When Ti8C4N3 (C2/m) is calculated with DFT (PBEsol), the formation energy is -1.33 eV per atom.
When orthorhombic ordered GeSe0.5S0.5 (Pmc21, orthorhombic) is calculated with HSE06 hybrid DFT, the computed VBM–CBM gap is 1.60 eV. Experimentally, GeSe0.5S0.5 (alloy, Pnma) has a band gap of 1.38 eV (polarised absorption and photoreflectance).
We ran r2SCAN meta-GGA on tetragonal TaCo2Al5 (I4/mmm, tetragonal) and found that its resistivity ρ at 300 K is 16.6 micro-ohm cm.
We ran r2SCAN meta-GGA on tetragonal CaDy4Zn5 (P4/mmm, tetragonal) and found that its r2SCAN pairing gap variation over the Fermi surface, with spin-orbit correction if any is 38 %, its intrinsic London penetration depth from r²SCAN, with any correction for spin-orbit coupling is 68 nm, its intrinsic coherence length ξ_0 (r²SCAN, SOC-corrected where applicable) is 182 nm, its λ⟨ω²⟩ (r2SCAN, with any SOC correction) is 91 meV² and its logarithmic average phonon frequency ω_log in r2SCAN, including any spin-orbit correction is 10.3 meV.
When orthorhombic Sc2NiGaGe5 (Amm2, orthorhombic) is calculated with r2SCAN meta-GGA, the net magnetic moment μ is 0.00 Bohr magnetons per atom.
When CNAS (Ca3Al3NbSi2O14) is calculated with G0W0@r2SCAN, the hole complexity factor (G0W0) is 6.2, the G0W0 hole effective mass along the lightest direction is 0.98 m0, the hole mass m_h at the G_0W_0 level (max. over directions) is 11.45 m0, the assured hole complexity factor (G0W0) is 1.6 and the assured DOS mass m_d* for holes from G₀W₀ is 5.09 m0.
When triclinic CaZrGeO5 (P-1, triclinic) is calculated with r2SCAN with independent particles and HSE06's gap, at long wavelengths, the Δn(ω→0) in the IPA is 0.076 and the index of refraction n(λ → ∞) at the independent-particle level is 1.85.
When cubic Pt7Cu (Fm-3m, cubic) is calculated with r2SCAN meta-GGA, the ratio of the second-largest to the largest principal plasma energy is 1, the solar absorptance of a flat surface is 20 %, the luminous transmittance in daylight (10 nm film) is 19 %, the plasmonic figure of merit −ε′/ε″ at 532 nm is 1.13, the reflectance at 532 nm is 75 % and the polarization contrast in reflectance at 532 nm is 0 points.
We ran r2SCAN meta-GGA on the (10-11) facet of trigonal Mg2SnO4 (magnesium orthostannate) (P-3m1, trigonal) (remark: perhaps lowered by a distortion) and found that its surface energy is 0.97 J m-2.
When orthorhombic BaGaF5 (P212121, orthorhombic) is calculated with an optimally tuned hybrid with spin-orbit coupling, the computed VBM–CBM gap is 11.49 eV.
We ran r2SCAN meta-GGA on antiperovskite Tm3InN (110) and found that its workfunction is 2.87 eV.
When orthorhombic CaZnSnSe4 (Ama2, orthorhombic) (temperature: 300, mass of: Ca, mass: 87.6) is calculated with Boltzmann equation in PET-MAD, on a structure that the potential relaxed and DFT didn't, with Ca's mass set to 87.6, the proportion of lattice thermal conductivity due to intermode tunnelling at 300 K (Boltzmann transport, ML interatomic potential, modified mass for one element) is 17.06 %, the proportion of heat-carrying phonon scattering due to 4-phonon interactions at 300 K (Peierls-Boltzmann equation, machine-learning force field, one element assigned a different mass) is 12.1 %, the phonon mean free path at 50% cumulative lattice thermal conductivity at 300 K (BTE, machine-learning potential, one element's mass changed) is 12.2 nm, the a-axis phonon thermal conductivity κ_ph at T = 300 K (Boltzmann transport, machine-learned force field, one element's mass artificially changed) is 0.64 W m⁻¹ K⁻¹, the MLIP-based phonon thermal conductivity in the b direction at 300 K from Boltzmann transport theory with one element's mass artificially altered is 0.77 W m⁻¹ K⁻¹ and the c-axis κ_L at 300 K (MLIP, phonon BTE, one element's mass modified) is 1.04 W m⁻¹ K⁻¹.
When cubic Pb2Lu2O7 (Fd-3m, cubic) is calculated with r2SCAN meta-GGA, the ε_elec from r2SCAN is 5.18.
When Rb3Mn2Cl7 (I4/mmm) is calculated with r2SCAN+U+rVV10, the mass density is 3.10 g/cm³ and the energy above the convex hull of competing phases is -1 meV atom⁻¹. Experimentally, it has a density of 3.01 g/cm³ (Sr3Ti2O7 type, immersion).
When orthorhombic SrPtSb2 (Cmcm, orthorhombic) is calculated with r2SCAN+rVV10, the net magnetic moment μ is 0.00 Bohr magnetons per atom.
When tetragonal AgCuCdSnSe4 (112) (I-4, tetragonal) is calculated with r2SCAN+rVV10, the surface energy is 0.55 J m-2.
When triclinic Sc4Hf3O12 (P-1, triclinic) is calculated with r2SCAN meta-GGA, the incompressibility is 197 GPa.
We ran HSE06 hybrid DFT on rhombohedral Ra3Cr2Se6 (R-3c, rhombohedral) and found that its computed VBM–CBM gap is 1.69 eV.
We ran r2SCAN+rVV10 with the gap of HSE06, with independent particles on pyrite-type magnesium ditelluride and found that its k_film(193 nm) is 2.48 and its film refractive index at 193 nm is 2.39.
When tetragonal Rb2CdSnTe4 (I-42m, tetragonal) is calculated with PBEsol, with the gap widened to HSE06's, the ε_∞ (scissor-corrected to the HSE06 gap) is 6.3 and the static dielectric constant with the band gap corrected to the HSE06 value is 10.4.
When tetragonal Ag2Cu2O3 (I41/amd, tetragonal) is calculated with r2SCAN+U, the mean free path at which the normalized cumulative κ_ph reaches 0.5 at 300 K in r²SCAN+U BTE calculations is 11.9 nm and the 4-phonon to total scattering rate ratio τ_4ph⁻¹/τ_tot⁻¹ for heat-carrying modes (phonon BTE, r2SCAN+U, 300 K) is 14.9 %.
When trigonal Ca2ZnO3 (10-12) (P-3m1, trigonal) is calculated with r2SCAN meta-GGA, the surface energy is 0.71 J m-2.
When cubic zirconium oxysulfide (111) is calculated with r2SCAN meta-GGA, the surface energy is 0.86 J m-2.
When Lu2CuO4 (I4/mmm) is calculated with r2SCAN+U, the modulus of rigidity is 63 GPa and the modulus of elasticity is 168 GPa.
We ran a thermal average over PBEsol's bands (fitted to HSE06's) on monoclinic Al5As3Se3 (Cm, monoclinic) (carriers: both) and found that its m*_cond (electrons, HSE06 bands) is 0.382 m0.
When tetragonal YMg12 (I4/mmm, tetragonal) is calculated with r2SCAN meta-GGA, the modulus of rigidity is 32 GPa and the modulus of elasticity is 75 GPa.
When monoclinic K4Nb15O24 (C2/m, monoclinic) is calculated with r2SCAN meta-GGA, the net magnetic moment μ is 0.00 Bohr magnetons per atom.
We ran an optimally tuned hybrid (PBE-based, with a spin-orbit correction) on calcite-type cadmium carbonate and found that its computed E_g,dir − E_g,fund (OT hybrid functional) is 0.85 eV.
When trigonal BaMg2Sb2 (P-3m1, trigonal) is calculated with r2SCAN meta-GGA, the cell volume per atom is 32.6 A^3/atom. As measured, BaMg2Sb2 (P-3m1) has a volume of 31.92 Å³/atom (diffraction).
When monoclinic Sc5GeSe5 (001) (C2/m, monoclinic) is calculated with r2SCAN+rVV10, the surface energy is 0.89 J m-2.
When orthorhombic Ba2ThSe4 (Pbam, orthorhombic) is calculated with r2SCAN+rVV10, the mass density is 5.76 g/cm³, the energy above the convex hull of competing phases is 19 meV atom⁻¹ and the E_coh per atom is 5.35 eV per atom.
When monoclinic La(IO3)3 (Cc, monoclinic) is calculated with r2SCAN meta-GGA, the low-frequency dielectric constant is 12.2.